When monoclinic Li₄YSc₃Te₈ [C2/m, monoclinic] is calculated with hybrid DFT (HSE06), the calculated smallest direct gap is 1.276 eV and the hole mass (harmonic mean over directions) is 0.258 m_e.
When tetragonal CeRu₂As₂ [I4/mmm, tetragonal] (+2% biaxial strain in the (001) plane) is calculated with hybrid DFT (HSE06), the density of states within about 0.2 eV of the Fermi level is 0.282 states/eV per atom, the spin polarisation near the Fermi level is -0.25 % and the largest spin moment on one atom is 0.958 μB.
We ran LMBJ on trigonal HgMg₇S₆Se₂ [P3m1, trigonal] and found that its calculated smallest direct gap is 2.347 eV.
When hexagonal antimony pentachloride (SbCl₅) [P6₃/mmc, hexagonal] is calculated with rev-vdW-DF2, the volume is 31.4 Å³/atom. Measurements on it find a volume of 31.50 Å³/atom (diffraction).
When orthorhombic Ga₂PSb [Pmc2₁, orthorhombic] (on the lattice of Al2PSb) is calculated with DFT (r2SCAN), the calculated band gap is 0.45 eV.
When orthorhombic KInTe [Cmcm, orthorhombic] is calculated with CAM-B3LYP, the calculated band gap is 2.52 eV.
When Sr3Mg2Li2As4 [P-3m1] is calculated with PET-OMat-S+D3(BJ) (machine-learned potential), the formation energy is -1.02 eV/atom.
We ran hybrid DFT (HSE06) on hexagonal NiWAs₂ [P6₃/mmc, hexagonal] and found that its formation energy is -0.20 eV/atom.